Simulation summary

When TaOs3 [Pm-3m] is calculated with DFT (LDA), the DOS near EF (about ±0.2 eV) is 0.969 states/eV per atom and the Fermi-surface average of vF is 5.079 10⁵ m/s.
We ran hybrid DFT (HSE06) on cadmium cyanamide [R-3m] and found that its calculated band gap Eg is 3.63 eV.
We ran DFT (LDA) on CdV2O6 [Amm2] (on the lattice of ZnV2O6) and found that its calculated smallest valence-to-conduction band gap at the same k-point is 1.583 eV.
We ran DFT (r2SCAN) on K3P [P63/mmc] (+3.6% biaxial strain in the (0001) plane) and found that its mean atomic volume is 37.2 Å³/atom.
When Na3WO3F3 [R3] (+2.4% uniaxial strain along [0001], other dimensions held) is calculated with AM05, the calculated smallest valence-to-conduction band gap at the same k-point is 4.597 eV.
We ran DFT-PBEsol on magnesium lead zinc sulfide (MgPb2Zn2S5) [R3m] and found that its effective mass of electrons is 0.25 m₀.
We ran DFT-PBEsol on barium magnesium silicide (BaMg2Si2) [I4/mmm] and found that its DOS near EF (about ±0.2 eV) is 0.306 states/eV per atom, its ab-plane unscreened plasma frequency is 2.557 eV, its direction-averaged ρλ is 41.40 10⁻¹⁶ Ω m² and its basal-plane resistivity scaling figure of merit (ρ0λ) is 41.60 10⁻¹⁶ Ω m².
We ran optPBE-vdW on YCuP [P-6m2] and found that its min. optical phonon freq. at Γ (imag. as negative) is 126.3 cm-1.
We ran PET-OMAD-S (machine-learned potential) on the W-Nb compound W2Nb [Cmcm] (+2.4% biaxial strain in the (100) plane) and found that its min. optical phonon freq. at Γ (imag. as negative) is 117.7 cm-1.
When the Hf-Zr-Ag compound HfZrAg [P4/nmm] is calculated with DFT (r2SCAN), the crystal density is 10.05 g/cm^3, the average nearest-neighbor distance is 2.941 Å, the lattice parameter a is 3.367 Å, the cell parameter along the c axis is 11.00 Å and the average Zr-site bond length (14 nearest neighbors) is 3.336 Å.
When the Y-Hf-Al compound YHfAl [P4/nmm] is calculated with MACE-MPA-0 (machine-learned potential), the formation enthalpy is -0.25 eV atom⁻¹.
We ran DFT (r2SCAN) on GaAl2B2N5 [Cm] (+1.8% shear strain between [001] and [010]) and found that its strain energy Es is 1.484 meV per atom and its shear stress is 3.073 GPa.
We ran DFT-PBEsol on PbSe2 [I4/mcm] (remark: without LO-TO splitting) and found that its highest-frequency Γ mode without LO–TO splitting is 259 cm-1.
We ran DFT (LDA) on GeSe [R-3m] (remark: without LO-TO splitting) and found that its highest-frequency Γ mode without LO–TO splitting is 257 cm-1. Experiment gives GeSe (gamma, hexagonal layered, P63mc) a highest zone-centre phonon of 269 cm⁻¹ (Raman spectroscopy).
We ran SevenNet-0 (machine-learned potential) on Hf2GeTiO8 [Cmm2] and found that its mean atomic volume is 11.5 Å³/atom.
We ran MACE-MPA-0 (machine-learned potential) on barium palladium bismuth oxide (BaPdBiO6) [P312] and found that its K0 is 74 GPa.
When CdAl2O4 [P-42m] is calculated with DFT-PBEsol, the formation enthalpy is -2.36 eV atom⁻¹. Experiment gives CdAl2O4 (phase not stated) a formation enthalpy of -1919 kJ/mol (298 K).
We ran rev-vdW-DF2 on ordered In0.5Ga0.5S0.5Se0.5 [Cm] and found that its K0 is 30 GPa.
We ran HSEsol+SOC on the Ag-Y-Al compound AgYAl4 [Immm] (on the lattice of MgYAl4) and found that its calculated band gap Eg is 0.00 eV.
When VTaO4 [I41md] is calculated with DFT-PBEsol, the total magnetic moment per atom is 0.33 μ_B/atom.
We ran DFT (r2SCAN) on Ir2ZnSi [P4/mmm] and found that its formation enthalpy is -0.49 eV atom⁻¹.
We ran DFT (r2SCAN) on cadmium indium tin oxide (CdIn2SnO6) [R3] (+1.5% uniaxial strain along [1-100]) and found that its strain energy Es is 1.590 meV per atom and its uniaxial normal stress (compression negative) is 2.645 GPa.
We ran MS2 on LaNiBi2 [P4/nmm] (remark: doubtful: it includes the strain energy of another functional's geometry) and found that its formation enthalpy is -0.60 eV atom⁻¹.
We ran DFT-PBEsol on GaAl3N4 [P-4m2] (+2% biaxial strain in the (100) plane) and found that its strain energy Es is 11.31 meV per atom and its average in-plane stress (tensile positive) is 8.417 GPa.
We ran r2SCAN+D3(BJ) on LiCa2BiO [P4/mmm] and found that its mean atomic volume is 20.1 Å³/atom.
We ran DFT-PBEsol on In2GaBAs4 [Pmm2] and found that its ΘD (elastic) is 300.0 K.
When Ti7Mo [P4/mmm] is calculated with DFT-PBEsol, the mean atomic volume is 16.2 Å³/atom.
We ran DFT-PBEsol on sodium lanthanum mercury bromide (NaLaHgBr6) [P312] (at 1 GPa) and found that its mean atomic volume is 31.3 Å³/atom.
We ran mBEEF on AlIn2Se2S2 [C2/m] and found that its mean atomic volume is 22.4 Å³/atom.
When ordered Hf0.2Ti0.8S2 [C2/m] (-1.6% biaxial strain in the (001) plane) is calculated with PBEsol0, the calculated smallest valence-to-conduction band gap at the same k-point is 1.364 eV.
We ran hybrid DFT (HSE06) on L12 ZrAl3 [Pm-3m] (at 12 GPa) and found that its calculated band gap Eg is 0.00 eV. In the lab, ZrAl3 (tetragonal, I4/mmm) at ambient pressure shows a band gap of 0 eV (a metal, no gap).
We ran rMS-RPBEl on the Ta-V compound Ta2V5 [I4/mmm] and found that its mean atomic volume is 14.7 Å³/atom.